DFT results

PBEsol gives orthorhombic ordered AlP0.75As0.25 [Amm2] a longitudinal wave velocity of the polycrystalline aggregate of 7.228 km/s, an aggregate shear-wave velocity V_S of 4.033 km/s and a Debye temperature from elastic constants of 484.1 K. PET-OMat-S (machine-learned potential) gives PbP [Fm-3m] (at 4 GPa) a longitudinal wave velocity of the polycrystalline aggregate of 3.678 km/s, an aggregate shear-wave velocity V_S of 1.831 km/s and a Debye temperature from elastic constants of 215.0 K. r2SCAN gives half-Heusler LaPtBi a longitudinal wave velocity of the polycrystalline aggregate of 3.481 km/s, an aggregate shear-wave velocity V_S of 1.795 km/s and a Debye temperature from elastic constants of 197.4 K. GFN1-xTB (tight binding) predicts that monoclinic SnSi5Ge6 [Pm] has a longitudinal wave velocity of the polycrystalline aggregate of 5.475 km/s, an aggregate shear-wave velocity V_S of 2.959 km/s and a Debye temperature from elastic constants of 341.9 K. SevenNet-l3i5 (machine-learned potential) gives δ-NbN (on the lattice of ZrN) a longitudinal wave velocity of the polycrystalline aggregate of 6.216 km/s, an aggregate shear-wave velocity V_S of 2.551 km/s and a Debye temperature from elastic constants of 372.5 K. In experiments on unstrained NbN (Fm-3m), the Debye temperature is 363 K (calorimetric, heat capacity). In experiments on unstrained NbN (hexagonal epsilon-NbN, P63/mmc), the longitudinal speed of sound is 8.77 km/s (ceramic, 300 K, ultrasonic interferometry) and the transverse speed of sound is 4.91 km/s (ceramic, 300 K, ultrasonic interferometry). MACE-MPA-0 (machine-learned potential) predicts that cubic LuDyFe4 [F-43m] has a longitudinal wave velocity of the polycrystalline aggregate of 4.002 km/s, an aggregate shear-wave velocity V_S of 2.038 km/s and a Debye temperature from elastic constants of 271.0 K. EAM (force field) predicts that L12 Pd3Fe [Pm-3m] has a longitudinal wave velocity of the polycrystalline aggregate of 4.977 km/s, an aggregate shear-wave velocity V_S of 2.299 km/s and a Debye temperature from elastic constants of 319.6 K. SevenNet-0 (machine-learned potential) gives cubic IrCu3N [Pm-3m] a longitudinal wave velocity of the polycrystalline aggregate of 4.767 km/s, an aggregate shear-wave velocity V_S of 2.012 km/s and a Debye temperature from elastic constants of 297.3 K.